Experimentally, MnCo2Si (Fm-3m) has an ordered moment of 3.57 μB (Heusler, for Mn). Within DFT (PBEsol), Heusler MnCo2Si in Fm-3m is found to have a density of states within about 0.2 eV of the Fermi level of 0.302 states/eV per atom, a mean Fermi velocity of 5.164 10⁵ m/s, a spin polarisation near the Fermi level of 97.52 % and a largest spin moment on one atom of 2.935 μB. WTiMoS6 (tungsten titanium molybdenum sulfide) in P3m1 was studied in rVV10, where its density of states within about 0.2 eV of the Fermi level equals 0.218 states/eV per atom. Ga4Al3As3Sb4 in R3m was studied in MACE-MPA-0 (machine-learned potential), where its volume equals 27.1 Å³/atom. Ru4NiAl5 in C2/m (on the lattice of Ru4NiSi5) was studied in r2SCAN meta-GGA, where its density of states within about 0.2 eV of the Fermi level equals 0.392 states/eV per atom, its shear modulus (Hill average) equals 146.2 GPa, its Young's modulus (Hill average) equals 372.5 GPa, its Poisson's ratio (Hill average) equals 0.274, its longitudinal speed of sound in a polycrystal equals 7.591 km/s and its transverse speed of sound in a polycrystal equals 4.234 km/s. In the lab, SmNiO3 (Pnma) shows a volume of 10.96 Å³/atom (diffraction). Within PET-OMat-S (machine-learned potential), cubic perovskite SmNiO3 is found to have a volume of 10.9 Å³/atom. Within r2SCAN meta-GGA, In2PAs in Pm is found to have a lattice constant a of 7.355 Å, a lattice constant b of 4.248 Å, a lattice constant c of 10.39 Å, a density of 5.147 g/cm³, a mean distance to the nearest neighbour of 2.580 Å and a β of the conventional cell of 90.04 °. Within PET-OMAD-S (machine-learned potential), Cd2LaRh intermetallic in Cmcm (+1% uniaxial strain along [010]) (remark: doubtful: it relaxed to a cell whose proportions differ from the given one's by over 8%) is found to have an energy relative to the unstrained cell of 0.572 meV/atom and a uniaxial stress, positive in tension of 0.876 GPa. Nb9AsO25 in P4/n was studied in DFT (PBEsol), where its electron effective mass equals 0.95 m_e.